DFT results

## scandium monosulfide (ScS) (P6<sub>3</sub>/mmc), substitutional W on the Sc site, 1 in every 16 substituted
r2SCAN results
lattice constant a: 3.636 Å
lattice constant c: 12.27 Å
average of the 6 shortest interatomic distances from the doping site: 2.558 Å
ΔV<sub>atom</sub>/V<sub>atom</sub>: -1.187 %

## La<sub>3</sub>CuSiS<sub>7</sub> (P6<sub>3</sub>), substitutional As on the S site (site 3 of 3), 1 in every 28 substituted
r2SCAN results
lattice constant a: 10.38 Å
lattice constant c: 5.859 Å
average distance from the dopant site to its nearest neighbor: 2.325 Å
ΔV<sub>atom</sub>/V<sub>atom</sub>: 0.375 %

## YIr3B2 (P6/mmm)
r2SCAN results
lattice constant a: 5.433 Å
lattice constant c: 3.138 Å
density: 14.22 g/cm3
mean nearest-neighbour distance: 2.372 Å
mean separation ⟨d⟩ between boron and its 6 closest neighbors: 2.219 Å

## Cu3SbS4 (Pmn21), Be substituting for Cu (site 2 of 2), 1 in 12
r2SCAN results
lattice constant a: 7.520 Å
lattice parameter b: 6.492 Å
lattice constant c: 6.294 Å
average of the 4 shortest interatomic distances from the doping site: 2.144 Å
ΔV<sub>atom</sub>/V<sub>atom</sub>: -0.775 %

## SnCdSe<sub>2</sub> (P4/mmm)
r2SCAN results
lattice constant a: 4.141 Å
lattice constant c: 5.839 Å

## beta1-trinickel silicide
r2SCAN results
lattice constant a: 3.464 Å
measured: a = 3.504 Å

## Heusler MnFe<sub>2</sub>Al, substitutional Pt on the Al site, 25% Pt doping
PBEsol results
remark: not the ground state
lattice constant a: 5.635 Å
average of the 8 shortest interatomic distances from the doping site: 2.481 Å
ΔV<sub>atom</sub>/V<sub>atom</sub>: 1.891 %

## Nb<sub>2</sub>CuCS<sub>2</sub> (P3m1), substitutional Sn on the Nb site (3-fold site), 1 in every 8 substituted
r2SCAN results
lattice constant a: 3.404 Å
lattice constant c: 8.991 Å
average of the 3 shortest interatomic distances from the doping site: 2.288 Å
ΔV<sub>atom</sub>/V<sub>atom</sub>: 2.412 %